Simulation summary

Formula & Space group & Case & Method & Calculated smallest valence-to-conduction band gap at the same k-point [eV] & experiment \\
\hline
TiMoN2F4 & Amm2, no. 38 & - & AM05 & 1.729 & - \\
sinoite (disilicon dinitride oxide) & - & +1% biaxial strain in the (001) plane, other dimensions held & PBE0@PBE & 6.977 & - \\
Mg3NF3 & Pm-3m, no. 221 & - & DFT-PBEsol & 3.692 & - \\
SnC2O6 & C222, no. 21 & - & DFT (r2SCAN) & 2.887 & - \\
LuTaN2F2 & P-4m2, no. 115 & - & rev-vdW-DF2 & 2.377 & - \\
GeSi3 & Pmn21, no. 31 & -1.5% biaxial strain in the (010) plane & DFT-PBEsol & 0.218 & - \\
cubic perovskite lanthanum aluminium oxide & - & +1% uniaxial strain along [001] & GW (G₀W₀@PBE) & 4.815 & unstrained LaAlO3 (R-3c): band gap = 5.6 eV (single crystal, optical measurement) \\
Zr3TiO8 & Pm-3m, no. 221 & - & AM05 & 1.655 & - \\